Relaxed structures from a DFT study of C on O's site in SrBi2Ta2O9 (Cmc21)

They can include metastable forms and reference structures, such as a clean host or a free molecule. Learned potentials proposed many of the starting structures, and made any amorphous part.

A periodic cell (Bi36CO161Sr18Ta36, charge +3, atomic moments summing to 0.7 μB), relaxed in r2SCAN:
252
Lattice="12.5713 8.3291 0 12.5713 -8.3291 0 0 0 -16.6749" pbc="T T T"
Bi 7.37 -1.24 -16.451
Bi 20.025 1.607 -16.376
Bi 17.498 -1.094 -16.287
Bi 17.56 4.36 -16.3
Bi 7.586 4.569 -16.343
O 10.472 -2.723 -15.498
O 14.724 -2.696 -15.523
O 2.155 0.05 -15.534
O 23.039 0.065 -15.471
O 10.441 2.84 -15.495
O 14.69 2.864 -15.52
O 10.851 -5.538 -15.397
O 14.468 -5.523 -15.387
O 10.84 0.042 -15.414
O 14.257 0.058 -15.405
O 5.593 0.218 -15.353
O 10.897 5.591 -15.404
O 14.252 5.598 -15.411
O 6.208 -2.571 -15.158
O 18.815 -2.599 -15.121
O 18.827 0.165 -15.125
O 18.815 2.92 -15.117
C 5.465 1.138 -14.452
O 8.54 -1.015 -14.21
O 16.503 -0.955 -14.159
O 8.621 4.623 -14.169
O 12.709 -7.182 -14.081
O 12.581 -1.611 -14.077
O 4.267 1.531 -14.129
O 12.562 3.912 -14.06
O 16.509 4.566 -14.09
Ta 14.601 -6.979 -14.035
Sr 12.587 -4.133 -14.003
Ta 10.366 -1.355 -14.04
Ta 14.64 -1.373 -14.008
Sr 12.531 1.373 -13.994
Ta 22.951 1.425 -14.007
O 21.138 1.73 -13.992
Ta 10.451 4.179 -14.009
Ta 14.633 4.168 -14.004
Sr 12.558 6.927 -13.987
Bi 17.787 -4.198 -13.593
Bi 7.548 -4.337 -13.474
Bi 20.138 -1.444 -13.508
Bi 17.571 1.255 -13.518
Bi 4.901 -1.698 -13.391
Bi 7.548 1.326 -13.325
O 2.243 -0.101 -12.758
O 10.912 -5.602 -12.659
O 10.428 -2.828 -12.741
O 14.688 -2.848 -12.735
O 23.118 -0.042 -12.733
O 10.385 2.728 -12.709
O 14.684 2.696 -12.739
O 14.436 -5.63 -12.634
O 10.783 -0.039 -12.638
O 14.281 -0.045 -12.614
O 10.867 5.519 -12.624
O 14.264 5.503 -12.625
O 18.889 -2.804 -12.351
O 6.282 -2.924 -12.297
O 6.294 -0.13 -12.284
O 18.849 -0.059 -12.332
O 18.843 2.674 -12.315
O 6.386 2.791 -12.181
O 8.641 -4.577 -11.389
O 21.194 -1.649 -11.37
Ta 10.496 -4.16 -11.252
O 12.566 -3.953 -11.339
O 3.939 -1.858 -11.294
O 16.514 1.023 -11.291
O 12.541 1.627 -11.33
O 12.617 7.211 -11.321
Sr 12.575 -6.912 -11.198
O 16.579 -4.488 -11.212
Ta 14.742 -4.171 -11.234
Sr 12.552 -1.405 -11.243
Ta 23.046 -1.383 -11.238
O 8.599 1.017 -11.186
Ta 10.469 1.379 -11.211
Ta 14.665 1.376 -11.231
Sr 12.556 4.153 -11.208
Ta 14.648 6.935 -11.212
Bi 20.111 1.547 -10.766
Bi 7.532 -1.213 -10.731
Bi 17.576 -1.211 -10.737
Bi 5.014 1.618 -10.671
Bi 7.55 4.338 -10.709
Bi 17.573 4.295 -10.692
O 10.456 -2.711 -9.951
O 14.665 -2.687 -9.966
O 2.149 0.09 -9.968
O 14.649 2.863 -9.96
O 10.856 -5.503 -9.855
O 14.279 -5.49 -9.851
O 23.069 0.078 -9.944
O 10.466 2.859 -9.937
O 10.866 5.618 -9.858
O 10.881 0.042 -9.842
O 14.238 0.061 -9.844
O 14.254 5.612 -9.829
O 18.834 -2.67 -9.553
O 18.855 0.096 -9.556
O 6.287 -2.7 -9.534
O 6.256 0.085 -9.513
O 18.859 2.848 -9.53
O 6.341 2.883 -9.49
O 16.507 -0.983 -8.57
O 3.96 1.79 -8.557
O 12.597 -7.162 -8.523
Ta 10.457 -6.908 -8.459
O 12.568 -1.631 -8.514
Ta 14.648 -1.363 -8.467
O 8.62 -1 -8.511
O 21.184 1.76 -8.52
O 12.561 3.939 -8.504
O 16.511 4.539 -8.535
O 8.624 4.581 -8.517
Ta 14.666 -6.912 -8.449
Sr 12.575 -4.15 -8.446
Ta 10.471 -1.37 -8.447
Sr 12.562 1.409 -8.426
Ta 10.472 4.191 -8.442
Ta 14.654 4.18 -8.45
Sr 12.559 6.971 -8.424
Bi 7.552 -4.321 -7.986
Bi 17.604 -4.295 -7.966
Bi 5.026 -1.546 -7.988
Bi 20.124 -1.543 -7.975
Bi 7.562 1.214 -7.997
Bi 17.594 1.222 -8.011
O 10.464 -2.838 -7.154
O 14.676 -2.843 -7.182
O 2.122 -0.07 -7.182
O 23.051 -0.044 -7.158
O 10.444 2.722 -7.16
O 14.676 2.701 -7.178
O 10.88 -5.584 -7.075
O 14.288 -5.592 -7.056
O 10.877 -0.037 -7.067
O 14.265 -0.045 -7.061
O 10.875 5.528 -7.065
O 14.264 5.509 -7.058
O 6.302 -2.855 -6.784
O 18.855 -2.846 -6.781
O 6.254 -0.057 -6.763
O 18.869 -0.054 -6.778
O 6.308 2.689 -6.776
O 18.826 2.719 -6.773
O 8.619 -4.563 -5.777
O 16.536 -4.496 -5.776
O 3.956 -1.767 -5.759
O 21.189 -1.749 -5.783
O 8.618 0.987 -5.769
O 16.518 0.993 -5.755
Sr 12.554 -6.936 -5.686
Ta 10.467 -4.175 -5.673
Ta 14.687 -4.148 -5.686
O 12.57 -3.936 -5.708
Sr 12.562 -1.397 -5.655
Ta 23.046 -1.386 -5.674
Ta 10.466 1.379 -5.672
Ta 14.665 1.38 -5.677
O 12.564 1.636 -5.725
Sr 12.56 4.161 -5.651
Ta 14.678 6.923 -5.684
O 12.568 7.2 -5.721
Bi 5.091 1.566 -5.28
Bi 17.611 4.321 -5.277
Bi 7.56 -1.189 -5.212
Bi 17.574 -1.16 -5.23
Bi 20.096 1.579 -5.242
Bi 7.588 4.369 -5.23
O 10.431 -2.721 -4.367
O 14.682 -2.691 -4.396
O 2.121 0.082 -4.4
O 23.008 0.068 -4.361
O 10.433 2.841 -4.381
O 14.7 2.865 -4.404
O 10.856 -5.52 -4.28
O 14.317 -5.501 -4.275
O 10.849 0.041 -4.284
O 14.263 0.064 -4.281
O 10.858 5.601 -4.294
O 14.275 5.614 -4.282
O 6.302 -2.716 -4.025
O 18.88 -2.639 -4.02
O 6.296 0.127 -4.04
O 18.868 0.089 -3.993
O 6.302 2.914 -4.035
O 18.822 2.863 -4.016
O 12.561 -7.191 -2.956
O 12.558 -1.611 -2.981
O 8.603 -1.003 -2.961
O 16.519 -1.008 -2.995
O 21.152 1.785 -2.96
O 12.56 3.925 -2.982
O 8.61 4.571 -3.012
Ta 14.557 -6.935 -2.934
Sr 12.558 -4.13 -2.891
Ta 10.462 -1.365 -2.892
Ta 14.657 -1.351 -2.901
Sr 12.547 1.401 -2.872
Ta 22.985 1.415 -2.891
Ta 10.451 4.186 -2.897
Ta 14.648 4.172 -2.9
O 16.509 4.574 -2.936
Sr 12.547 6.934 -2.898
O 3.93 1.69 -2.763
Bi 17.665 -4.128 -2.572
Bi 7.517 -4.327 -2.472
Bi 4.949 -1.665 -2.547
Bi 20.109 -1.452 -2.492
Bi 7.543 1.248 -2.468
Bi 17.565 1.236 -2.437
O 10.514 -2.835 -1.584
O 14.634 -2.836 -1.624
O 2.063 -0.064 -1.607
O 22.975 -0.049 -1.583
O 10.445 2.726 -1.597
O 14.667 2.705 -1.625
O 10.874 -5.591 -1.507
O 14.237 -5.615 -1.492
O 10.856 -0.034 -1.504
O 14.258 -0.048 -1.505
O 10.862 5.52 -1.509
O 14.203 5.501 -1.514
O 18.882 -2.808 -1.295
O 6.159 -0.03 -1.309
O 6.198 2.695 -1.323
O 6.306 -2.807 -1.242
O 18.884 -0.014 -1.224
O 18.796 2.74 -1.234
Bi 4.511 1.526 -0.644
O 16.516 -4.555 -0.378
O 3.917 -1.787 -0.336
O 8.574 1.019 -0.251
O 8.607 -4.496 -0.23
O 16.503 1.011 -0.227
O 12.563 1.63 -0.176
O 12.531 7.203 -0.174
Sr 12.563 -6.931 -0.11
Ta 10.447 -4.177 -0.116
Ta 14.661 -4.147 -0.138
O 12.604 -3.976 -0.103
O 21.189 -1.85 -0.141
Sr 12.546 -1.399 -0.089
Ta 10.412 1.375 -0.12
Ta 14.628 1.383 -0.112
Sr 12.543 4.133 -0.102
Ta 10.511 6.937 -0.104
Ta 14.661 6.897 -0.138

A periodic cell (Bi36CO161Sr18Ta36, charge +6), relaxed in r2SCAN with forces of up to 0.15 eV/Å left:
252
Lattice="12.5713 8.3291 0 12.5713 -8.3291 0 0 0 -16.6749" pbc="T T T"
Bi 17.59 -1.114 -16.39
Bi 20.034 1.642 -16.335
Bi 17.531 4.417 -16.253
Bi 7.635 4.568 -16.326
O 10.454 -2.707 -15.502
O 14.716 -2.713 -15.515
O 2.129 0.073 -15.521
O 22.979 0.075 -15.483
O 10.456 2.854 -15.519
O 14.74 2.865 -15.515
O 10.829 -5.527 -15.392
O 14.29 -5.513 -15.388
O 14.376 0.049 -15.385
O 10.861 0.055 -15.399
O 10.9 5.592 -15.4
O 14.252 5.602 -15.412
O 6.263 -2.453 -15.256
O 18.8 -2.687 -15.123
O 18.831 0.132 -15.118
O 18.792 2.935 -15.088
O 5.826 0.973 -14.958
C 5.247 1.834 -14.203
O 8.629 4.62 -14.167
O 12.601 -7.213 -14.077
O 12.577 -1.606 -14.101
O 8.616 -0.99 -14.073
O 3.969 1.874 -14.09
O 12.596 3.924 -14.062
O 16.534 4.636 -14.15
Ta 14.493 -6.951 -14.021
Sr 12.557 -4.138 -14
Ta 10.505 -1.382 -14.022
Ta 14.65 -1.347 -14.013
O 16.567 -1.252 -13.959
Sr 12.579 1.405 -14.014
Ta 22.936 1.421 -13.995
O 21.12 1.787 -13.997
Ta 10.463 4.179 -14.016
Ta 14.661 4.184 -14.008
Sr 12.556 6.91 -13.98
O 5.958 2.713 -13.559
Bi 7.561 -4.309 -13.476
Bi 17.2 -3.619 -13.504
Bi 20.119 -1.503 -13.487
Bi 7.936 0.984 -13.455
Bi 17.626 1.266 -13.494
Bi 4.976 -1.559 -13.432
O 14.629 -2.873 -12.771
O 2.174 -0.073 -12.761
O 10.418 2.692 -12.761
O 10.49 -2.847 -12.739
O 23.026 -0.061 -12.73
O 14.728 2.708 -12.737
O 10.89 -5.608 -12.631
O 14.269 -5.622 -12.611
O 10.868 -0.044 -12.637
O 14.296 -0.039 -12.614
O 10.864 5.498 -12.618
O 14.298 5.508 -12.618
O 6.363 -0.05 -12.408
O 6.276 -2.867 -12.326
O 18.777 -2.791 -12.338
O 18.9 -0.023 -12.288
O 18.829 2.713 -12.315
O 16.53 -4.378 -11.451
O 8.616 -4.517 -11.391
O 3.972 -1.727 -11.355
O 8.647 0.996 -11.373
O 12.571 -3.93 -11.284
O 21.183 -1.762 -11.343
O 16.545 1.047 -11.263
O 12.557 1.649 -11.33
O 12.587 7.194 -11.326
Sr 12.547 -6.937 -11.177
Ta 10.473 -4.169 -11.229
Ta 14.64 -4.17 -11.216
Ta 2.095 -1.383 -11.226
Sr 12.57 -1.394 -11.2
Ta 10.553 1.398 -11.214
Ta 14.701 1.393 -11.22
Sr 12.588 4.181 -11.211
Ta 10.483 6.937 -11.23
Bi 20.098 1.55 -10.754
Bi 7.523 -1.24 -10.704
Bi 17.578 -1.164 -10.678
Bi 17.588 4.315 -10.717
Bi 7.618 4.436 -10.626
Bi 4.94 1.528 -10.541
O 10.442 -2.7 -9.955
O 14.67 -2.672 -9.972
O 2.129 0.097 -9.976
O 10.45 2.868 -9.973
O 14.657 2.871 -9.953
O 23.045 0.078 -9.942
O 10.879 5.622 -9.85
O 10.84 -5.501 -9.837
O 14.334 -5.482 -9.832
O 10.867 0.063 -9.838
O 14.258 0.075 -9.841
O 14.297 5.622 -9.832
O 6.301 2.898 -9.646
O 6.286 -2.699 -9.532
O 18.866 -2.626 -9.516
O 6.22 0.068 -9.53
O 18.88 0.12 -9.511
O 18.84 2.872 -9.547
O 8.609 -0.992 -8.55
O 3.974 1.712 -8.602
O 8.624 4.563 -8.637
O 12.616 -7.161 -8.529
O 12.56 -1.617 -8.528
Ta 14.656 -1.359 -8.454
O 16.516 -0.991 -8.543
O 21.167 1.753 -8.488
O 12.545 3.943 -8.525
O 16.53 4.533 -8.502
Ta 14.625 -6.94 -8.425
Sr 12.567 -4.148 -8.415
Ta 10.474 -1.371 -8.44
Sr 12.578 1.401 -8.403
Ta 23.002 1.414 -8.441
Ta 10.509 4.184 -8.445
Ta 14.679 4.187 -8.439
Sr 12.559 6.957 -8.417
Bi 7.551 -4.316 -7.979
Bi 17.584 1.253 -7.98
Bi 17.621 -4.262 -7.926
Bi 5.003 -1.567 -7.949
Bi 20.124 -1.484 -7.928
Bi 7.601 1.198 -7.936
O 10.467 -2.844 -7.162
O 14.665 -2.849 -7.19
O 2.133 -0.085 -7.182
O 23.049 -0.057 -7.162
O 10.438 2.712 -7.186
O 14.656 2.702 -7.174
O 10.882 -5.597 -7.066
O 10.863 -0.046 -7.062
O 14.266 -0.048 -7.052
O 10.834 5.512 -7.059
O 14.256 5.502 -7.056
O 14.315 -5.61 -7.05
O 6.316 -2.846 -6.767
O 18.867 -2.845 -6.763
O 18.862 -0.043 -6.756
O 6.309 2.676 -6.805
O 18.828 2.721 -6.778
O 6.265 -0.073 -6.739
O 8.617 -4.556 -5.777
O 16.551 -4.482 -5.816
O 3.949 -1.78 -5.761
O 8.607 1.018 -5.827
Sr 12.554 -6.931 -5.654
Ta 10.462 -4.176 -5.663
Ta 14.694 -4.147 -5.678
O 12.585 -3.95 -5.708
O 21.182 -1.737 -5.729
O 16.525 1.008 -5.749
Ta 10.471 1.384 -5.666
Ta 14.673 1.378 -5.664
O 12.548 1.623 -5.718
Ta 10.474 6.94 -5.659
Ta 14.667 6.924 -5.666
O 12.572 7.195 -5.735
Sr 12.561 -1.398 -5.641
Sr 12.563 4.156 -5.641
Bi 5.117 1.558 -5.257
Bi 20.1 1.551 -5.26
Bi 17.594 4.304 -5.274
Bi 7.537 -1.222 -5.204
Bi 17.566 -1.176 -5.191
Bi 7.597 4.369 -5.185
O 10.431 -2.707 -4.374
O 14.7 -2.69 -4.4
O 2.128 0.081 -4.391
O 23.026 0.075 -4.37
O 10.43 2.858 -4.399
O 14.694 2.865 -4.398
O 10.85 -5.509 -4.272
O 14.367 -5.502 -4.266
O 10.8 0.049 -4.273
O 14.277 0.06 -4.276
O 10.868 5.602 -4.286
O 14.262 5.615 -4.278
O 6.287 -2.716 -4.044
O 18.861 -2.664 -3.985
O 6.304 0.105 -3.998
O 18.888 0.073 -3.983
O 18.819 2.843 -4.034
O 6.294 2.921 -4.029
O 12.563 -7.177 -2.957
O 12.573 -1.615 -2.978
O 16.536 -1.022 -2.994
O 21.153 1.768 -2.98
O 12.575 3.926 -2.972
O 8.612 4.559 -3.002
O 16.514 4.604 -2.976
Ta 14.582 -6.932 -2.91
Sr 12.562 -4.139 -2.887
Ta 10.474 -1.372 -2.878
Ta 14.675 -1.363 -2.89
Sr 12.565 1.396 -2.875
Ta 22.995 1.406 -2.89
Ta 10.461 4.184 -2.888
Ta 14.648 4.187 -2.9
Sr 12.547 6.943 -2.879
O 8.602 -1.024 -2.817
O 3.942 1.654 -2.676
Bi 4.956 -1.663 -2.57
Bi 7.554 -4.405 -2.519
Bi 17.674 -4.191 -2.527
Bi 20.118 -1.473 -2.51
Bi 7.599 1.198 -2.385
Bi 17.588 1.251 -2.443
O 10.51 -2.838 -1.589
O 14.672 -2.849 -1.614
O 2.035 -0.067 -1.597
O 22.97 -0.064 -1.592
O 10.482 2.708 -1.614
O 14.702 2.708 -1.625
O 10.842 -5.595 -1.501
O 14.218 -5.606 -1.497
O 10.911 -0.038 -1.503
O 14.287 -0.049 -1.499
O 10.852 5.513 -1.504
O 14.224 5.506 -1.505
O 6.326 -2.844 -1.308
O 18.878 -2.81 -1.263
O 6.207 2.648 -1.276
O 18.835 2.703 -1.259
O 6.256 -0.113 -1.193
O 18.895 -0.053 -1.222
Bi 4.571 1.458 -0.542
O 16.49 -4.667 -0.264
O 3.926 -1.757 -0.301
O 8.631 0.975 -0.266
O 16.546 1.001 -0.254
O 8.586 -4.429 -0.225
O 12.517 7.201 -0.161
Sr 12.535 -6.936 -0.12
Ta 10.456 -4.18 -0.115
Ta 14.643 -4.169 -0.126
O 12.575 -3.943 -0.136
O 21.191 -1.886 -0.12
Bi 7.579 -1.514 -0.052
Sr 12.582 -1.392 -0.114
Ta 10.458 1.367 -0.12
Ta 14.682 1.404 -0.132
O 12.614 1.611 -0.142
Sr 12.555 4.138 -0.101
Ta 10.517 6.94 -0.094
Ta 14.664 6.914 -0.122

A periodic cell (Bi36CO161Sr18Ta36, charge +5, atomic moments summing to 0.7 μB), relaxed in r2SCAN with forces of up to 0.17 eV/Å left:
252
Lattice="12.5713 8.3291 0 12.5713 -8.3291 0 0 0 -16.6749" pbc="T T T"
Bi 7.512 -1.457 -16.666
Bi 20.027 1.589 -16.386
Bi 7.653 4.623 -16.387
Bi 17.544 -1.163 -16.259
Bi 17.556 4.356 -16.291
O 10.457 -2.708 -15.487
O 14.759 -2.698 -15.532
O 2.196 0.068 -15.52
O 23.006 0.075 -15.476
O 10.467 2.847 -15.515
O 14.73 2.864 -15.52
O 10.832 -5.533 -15.386
O 14.416 -5.525 -15.377
O 10.861 0.046 -15.403
O 14.31 0.058 -15.399
O 10.894 5.588 -15.397
O 14.275 5.606 -15.407
O 6.256 -2.534 -15.233
O 5.614 0.37 -15.205
O 18.85 -2.678 -15.116
O 18.861 0.131 -15.11
O 18.814 2.906 -15.113
C 5.278 1.25 -14.406
O 8.615 4.579 -14.162
O 12.639 -7.211 -14.088
O 12.621 -1.61 -14.088
O 16.555 -1.008 -14.136
O 12.598 3.919 -14.058
O 16.541 4.581 -14.119
Ta 14.5 -6.98 -14.031
Sr 12.57 -4.121 -14.015
Ta 14.676 -1.371 -14.011
Ta 10.425 -1.346 -14.015
O 8.6 -0.941 -14.032
Sr 12.578 1.38 -14.01
Ta 22.936 1.417 -13.996
O 4.174 1.683 -14.013
O 21.123 1.745 -13.962
Ta 10.444 4.169 -14.016
Ta 14.647 4.165 -14.008
Sr 12.557 6.89 -13.972
Bi 7.555 -4.349 -13.49
Bi 20.128 -1.467 -13.507
Bi 17.607 1.255 -13.521
Bi 4.921 -1.709 -13.409
Bi 7.762 1.197 -13.254
Bi 17.58 -4.131 -13.232
O 14.732 -2.865 -12.764
O 2.204 -0.09 -12.758
O 10.393 2.691 -12.751
O 10.504 -2.839 -12.735
O 23.09 -0.058 -12.734
O 14.715 2.694 -12.737
O 10.92 -5.607 -12.641
O 14.394 -5.634 -12.628
O 10.884 -0.043 -12.623
O 14.32 -0.045 -12.602
O 10.863 5.493 -12.618
O 14.304 5.499 -12.621
O 6.29 -2.916 -12.309
O 18.845 -2.735 -12.263
O 6.288 -0.069 -12.33
O 18.88 -0.04 -12.312
O 18.848 2.691 -12.311
O 6.391 2.807 -12.308
O 8.633 -4.528 -11.377
O 21.196 -1.69 -11.351
O 16.58 -4.397 -11.32
Ta 10.474 -4.172 -11.252
O 12.628 -3.945 -11.337
O 3.962 -1.813 -11.323
O 8.641 1.015 -11.314
O 16.563 1.058 -11.257
O 12.554 1.657 -11.326
O 12.614 7.185 -11.326
Sr 12.572 -6.942 -11.169
Ta 14.641 -4.156 -11.22
Sr 12.574 -1.397 -11.223
Ta 10.576 1.394 -11.207
Ta 14.725 1.379 -11.224
Sr 12.592 4.182 -11.202
Ta 10.478 6.936 -11.233
Ta 14.665 6.936 -11.216
Bi 20.111 1.527 -10.757
Bi 7.537 -1.28 -10.707
Bi 17.602 -1.204 -10.701
Bi 5.073 1.546 -10.665
Bi 7.609 4.349 -10.664
Bi 17.586 4.271 -10.691
O 10.499 -2.716 -9.961
O 14.677 -2.674 -9.972
O 2.138 0.092 -9.97
O 10.458 2.87 -9.961
O 14.669 2.869 -9.961
O 10.879 -5.493 -9.856
O 23.075 0.08 -9.949
O 14.337 -5.483 -9.841
O 10.876 0.06 -9.835
O 14.259 0.073 -9.839
O 10.879 5.62 -9.847
O 14.288 5.617 -9.825
O 6.299 -2.718 -9.537
O 18.854 -2.678 -9.523
O 6.277 0.069 -9.535
O 18.892 0.088 -9.528
O 18.86 2.841 -9.532
O 6.367 2.865 -9.526
O 8.628 -1.04 -8.575
O 3.992 1.744 -8.57
O 12.609 -7.151 -8.526
Ta 10.472 -6.914 -8.454
O 12.572 -1.623 -8.523
Ta 14.665 -1.355 -8.452
O 16.522 -0.994 -8.538
O 21.199 1.766 -8.526
O 12.569 3.934 -8.521
O 16.532 4.528 -8.518
O 8.636 4.562 -8.546
Sr 12.58 -4.157 -8.416
Ta 10.491 -1.384 -8.443
Ta 2.126 1.401 -8.438
Sr 12.586 1.402 -8.399
Ta 10.501 4.189 -8.438
Ta 14.673 4.177 -8.445
Sr 12.575 6.97 -8.422
Bi 7.576 -4.339 -7.977
Bi 17.63 -4.305 -7.962
Bi 5.021 -1.572 -7.955
Bi 20.139 -1.537 -7.957
Bi 7.596 1.205 -7.971
Bi 17.594 1.225 -7.995
O 14.672 -2.85 -7.191
O 10.466 -2.846 -7.157
O 2.135 -0.08 -7.184
O 23.062 -0.05 -7.162
O 10.467 2.708 -7.175
O 14.676 2.695 -7.178
O 10.882 -5.588 -7.071
O 14.311 -5.602 -7.058
O 10.868 -0.05 -7.065
O 14.274 -0.051 -7.054
O 10.874 5.518 -7.059
O 14.269 5.501 -7.058
O 6.322 -2.863 -6.772
O 18.872 -2.863 -6.771
O 6.283 -0.083 -6.759
O 18.879 -0.059 -6.766
O 6.331 2.667 -6.794
O 18.838 2.704 -6.777
O 8.625 -4.571 -5.777
O 16.55 -4.503 -5.791
O 3.965 -1.775 -5.776
O 21.2 -1.742 -5.762
O 8.622 1.006 -5.793
O 16.534 0.991 -5.768
Sr 12.561 -6.935 -5.693
Ta 10.472 -4.178 -5.664
Ta 14.702 -4.154 -5.689
O 12.576 -3.943 -5.712
Ta 10.475 1.379 -5.668
Ta 14.682 1.38 -5.665
O 12.573 1.617 -5.717
Ta 10.486 6.941 -5.668
Ta 14.68 6.917 -5.679
O 12.582 7.197 -5.729
Sr 12.571 -1.397 -5.645
Sr 12.575 4.153 -5.645
Bi 20.097 1.545 -5.263
Bi 5.113 1.559 -5.267
Bi 17.608 4.3 -5.278
Bi 7.557 -1.211 -5.214
Bi 17.575 -1.175 -5.226
Bi 7.618 4.359 -5.229
O 10.433 -2.72 -4.364
O 14.701 -2.696 -4.404
O 2.126 0.076 -4.399
O 23.022 0.071 -4.364
O 10.454 2.851 -4.394
O 14.722 2.866 -4.404
O 10.858 -5.521 -4.274
O 14.328 -5.505 -4.279
O 10.822 0.041 -4.276
O 14.293 0.06 -4.277
O 10.878 5.601 -4.291
O 14.289 5.613 -4.283
O 6.306 2.934 -4.066
O 6.303 -2.723 -4.038
O 18.898 -2.648 -4.022
O 6.312 0.107 -4.018
O 18.879 0.069 -3.99
O 18.827 2.843 -4.035
O 12.568 -7.192 -2.953
O 12.578 -1.612 -2.994
O 16.541 -1.033 -2.994
O 21.151 1.763 -2.953
O 12.593 3.929 -2.98
O 8.628 4.558 -3.008
O 16.526 4.595 -2.954
Ta 14.548 -6.936 -2.937
Sr 12.564 -4.131 -2.89
Ta 10.483 -1.37 -2.88
Ta 14.676 -1.364 -2.899
Sr 12.57 1.398 -2.876
Ta 22.989 1.412 -2.893
Ta 10.465 4.186 -2.894
Ta 14.661 4.175 -2.894
Sr 12.562 6.929 -2.896
O 8.614 -1.029 -2.845
O 3.937 1.678 -2.781
Bi 17.703 -4.124 -2.605
Bi 4.962 -1.665 -2.574
Bi 7.538 -4.39 -2.526
Bi 20.123 -1.428 -2.525
Bi 7.609 1.203 -2.414
Bi 17.561 1.209 -2.408
O 10.549 -2.835 -1.573
O 14.643 -2.85 -1.623
O 2.073 -0.059 -1.598
O 22.997 -0.052 -1.585
O 10.487 2.716 -1.612
O 14.704 2.705 -1.624
O 10.86 -5.588 -1.504
O 14.239 -5.619 -1.496
O 14.286 -0.052 -1.506
O 10.912 -0.04 -1.502
O 10.875 5.52 -1.506
O 14.229 5.511 -1.506
O 6.207 2.663 -1.353
O 6.328 -2.84 -1.288
O 18.912 -2.806 -1.312
O 6.246 -0.104 -1.246
O 18.91 -0.028 -1.213
O 18.815 2.721 -1.247
Bi 4.509 1.533 -0.697
O 16.51 -4.623 -0.364
O 3.942 -1.785 -0.321
O 8.625 0.991 -0.293
O 8.597 -4.443 -0.229
O 16.537 0.995 -0.233
O 12.599 1.622 -0.165
Sr 12.544 -6.922 -0.126
Ta 10.446 -4.174 -0.105
Ta 14.662 -4.155 -0.134
O 12.61 -3.977 -0.09
O 21.209 -1.841 -0.141
Sr 12.576 -1.399 -0.088
Ta 10.454 1.369 -0.123
Ta 14.668 1.379 -0.117
Sr 12.564 4.131 -0.1
Ta 10.544 6.943 -0.099
Ta 14.693 6.905 -0.131
O 12.54 7.212 -0.148

A periodic cell (Bi16CO71Sr8Ta16, charge +6), relaxed in HSE06 with forces of up to 0.19 eV/Å left:
112
Lattice="0 0 -11.1166 0 11.1055 -5.5583 12.5713 -2.7764 0" pbc="T T T"
O 10.492 8.371 -15.47
O 1.723 8.347 -15.408
O 6.281 8.671 -15.213
O 8.664 4.575 -14.125
O 0.024 6.709 -14.065
O 3.97 7.342 -14.122
Ta 10.536 4.169 -13.974
Ta 2.095 6.946 -13.985
Sr 0.009 9.67 -13.997
Bi 5.133 4.199 -13.534
Bi 7.662 6.844 -13.458
Bi 5.026 9.575 -13.38
O 10.504 2.705 -12.714
O 2.149 5.476 -12.72
O 10.453 8.249 -12.71
O 1.713 2.691 -12.635
O 10.904 5.503 -12.629
O 1.722 8.281 -12.625
O 6.198 2.626 -12.385
O 6.404 5.483 -12.336
O 6.307 8.214 -12.34
Bi 4.595 1.447 -11.647
O 8.687 0.996 -11.388
O 3.936 3.629 -11.408
O 3.99 9.343 -11.361
O 0.055 4.381 -11.296
O 8.683 6.417 -11.289
O 0.019 9.968 -11.289
Sr 12.56 -1.416 -11.228
Ta 10.526 1.357 -11.212
Ta 2.094 4.152 -11.218
Sr 0.035 6.916 -11.216
Ta 10.589 6.936 -11.197
Ta 2.14 9.711 -11.24
Bi 7.568 -1.532 -11.117
Bi 5.081 7.08 -10.779
Bi 7.74 4.539 -10.744
O 2.139 0.051 -9.936
O 10.505 2.807 -9.93
O 2.193 5.577 -9.935
O 10.939 5.573 -9.861
O 1.779 8.357 -9.861
O 10.455 8.371 -9.918
O 10.896 0.002 -9.846
O 1.712 2.782 -9.849
O 6.311 5.593 -9.589
O 6.259 8.396 -9.589
O 5.776 1.036 -9.445
C 5.211 1.849 -8.65
O 3.947 1.898 -8.551
O 8.692 4.6 -8.608
O 8.626 -0.979 -8.468
O 0.042 1.103 -8.479
O 0.041 6.704 -8.545
Ta 10.462 -1.39 -8.436
Ta 1.937 1.383 -8.447
Sr 0.011 4.186 -8.435
Ta 10.537 4.167 -8.441
Ta 2.063 6.976 -8.447
O 3.999 7.223 -8.436
Sr 0.013 9.701 -8.417
O 5.914 2.672 -7.957
Bi 4.957 9.342 -8.007
Bi 7.926 0.985 -7.856
Bi 7.663 6.651 -7.939
Bi 4.694 4.645 -7.846
O 2.175 -0.073 -7.183
O 10.521 2.702 -7.168
O 2.093 5.473 -7.191
O 10.907 -0.057 -7.093
O 1.717 2.717 -7.063
O 10.897 5.501 -7.074
O 1.706 8.28 -7.08
O 10.53 8.278 -7.149
O 6.386 -0.076 -6.826
O 6.302 5.459 -6.789
O 6.386 8.259 -6.813
O 3.983 3.979 -5.887
O 8.681 1.015 -5.845
O 8.652 6.604 -5.802
O 3.936 9.294 -5.813
Ta 2.11 4.163 -5.656
O 0.024 4.362 -5.708
Ta 10.542 6.917 -5.654
O 0.017 9.933 -5.719
Sr 0.003 1.396 -5.641
Ta 10.567 1.387 -5.637
Sr 0.025 6.927 -5.637
Ta 2.098 9.689 -5.638
Bi 7.505 -1.205 -5.09
Bi 7.646 4.477 -5.006
Bi 4.962 7.239 -5.018
Bi 4.958 1.518 -4.81
O 2.18 0.045 -4.396
O 10.494 2.815 -4.369
O 2.1 5.607 -4.374
O 10.857 0.01 -4.29
O 1.858 2.792 -4.302
O 10.881 5.568 -4.306
O 6.239 3.012 -4.05
O 6.263 0.091 -3.934
O 6.367 5.797 -3.912
O 0.046 1.132 -3.015
Ta 10.448 -1.372 -2.866
O 8.61 -1.021 -2.853
Ta 1.979 1.362 -2.884
Sr 0.03 4.178 -2.861
O 4.006 1.618 -2.827
Bi 7.663 1.194 -2.23
O 2.107 -0.072 -1.592
O 10.935 -0.054 -1.528
O 6.298 -0.122 -1.123
